Calculated properties

Bi2InS4I (space group C2/m) was studied in r²SCAN+rVV10, where its bulk modulus B equals 32 GPa.
Within r²SCAN, SrMg$_2$Rh (space group #63) is found to have a formation energy per atom of -0.33 eV atom⁻¹.
Within r²SCAN, Hf2TcFe3 (space group P63/mmc) is found to have a G-modulus of 76 GPa and a Young's modulus E of 199 GPa.
Within r²SCAN, the (011) surface of Sr3Al2O6 (space group P1) is found to have a surface energy per unit area of 1.02 J/m2.
Within r²SCAN, CaAl$_2$P$_2$ (space group #194) is found to have a total magnetic moment per atom of 0.00 μB/atom.
Within r²SCAN, ordered Sc$_{4.5}$Al$_{1.5}$N (space group #164) is found to have a mass density of 3.29 g cm⁻³, an energy relative to the most stable decomposition products of 35 meV/atom, a cohesive energy of 4.94 eV atom⁻¹ and a total density of states (TDOS) at E$_F$ of 0.75 per eV per atom.
Sn4Rh2Nd (space group Pnma, no. 62) was studied in r²SCAN (remark: 4f moments left out), where its total magnetic moment per atom equals 0.00 μB/atom.
CdSiN$_2$ (space group #33) was studied in HSE, where its calculated E$_g$ (direct) equals 3.35 eV.
S$_2$O$_5$F$_2$ (001) (space group #114) was studied in r²SCAN+rVV10, where its surface energy per unit area equals 0.13 J/m2.
Within r²SCAN+rVV10, Ruddlesden–Popper Sr$_3$Ti$_2$O$_7$ is found to have a bulk modulus B of 159 GPa.
Within r²SCAN, Bi2O2Te (space group I4/mmm) is found to have a formation energy per atom of -0.95 eV atom⁻¹.
Within r²SCANh, the neutral Se vacancy ($\mathrm{V_{Se}}$) in ordered Mg$_{0.5}$Cd$_{0.5}$Se (space group #115) is found to have a change in total supercell magnetisation on introducing a vacancy of 0.00 μB.
Experiment gives CuInS2 (I-42d) a bulk modulus of 75 GPa. CuAu-type CuInS$_2$ was studied in r²SCAN+rVV10, where its bulk modulus B equals 78 GPa.
GaAl3N4 (space group Pm) was studied in a calculation of effective masses (r²SCAN on HSE06's structure, without spin-orbit coupling), where its separation ΔE between the top valence band and the next lower band at the hole band edge equals 0.01 eV.
Zr$_6$N$_5$ (space group #12) was studied in phonons alone in r²SCAN, at 300 K, where its r2SCAN electron mean free path at 300 K equals 4.2 nm.
The neutral Ca vacancy ($\mathrm{V_{Ca}}$) in Ca$_5$Sb$_2$Te$_2$ (space group #64) (μ_Ca at the Ca-rich limit) was studied in r²SCAN, where its defect formation enthalpy ΔH$_f$ equals 2.76 eV.
Within r²SCAN+rVV10, Zr$_2$CSe MAX phase is found to have a formation energy per atom of -1.42 eV atom⁻¹.
FeIn$_{36}$Te$_{18}$Se$_{17}$ (space group #156) was studied in r²SCAN+rVV10, where its max. atomic moment equals 2.88 μB, its saturation magnetization equals 0.00 T and its lowest energy among non-FM spin configurations, referenced to FM equals -5 meV per magnetic atom.
Fe$_4$RhGa$_2$ (space group #166) was studied in r²SCAN, where its mass density equals 8.74 g cm⁻³, its energy relative to the most stable decomposition products equals 51 meV/atom, its cohesive energy equals 4.49 eV atom⁻¹ and its total density of states (TDOS) at E$_F$ equals 0.46 per eV per atom.
Lu$_3$C$_2$Sb (10$\bar{1}$2) (space group #194) was studied in r²SCAN, where its surface energy per unit area equals 1.35 J/m2.
Within r²SCAN, CuAlTeSe (11$\bar{1}$) (space group #9) is found to have a surface energy per unit area of 0.44 J/m2.
Within r²SCAN, La$_4$PdCu$_3$ (10$\bar{1}$) (space group #6) is found to have a surface energy per unit area of 0.97 J/m2.
Within r²SCAN, MnPd$_4$ (231) (space group #87) is found to have a surface energy per unit area of 1.70 J/m2.
SrTe$_3$O$_8$ (space group #84) was studied in r²SCAN, where its electronic dielectric permittivity ε$_{el}$ (r2SCAN meta-GGA) equals 4.71.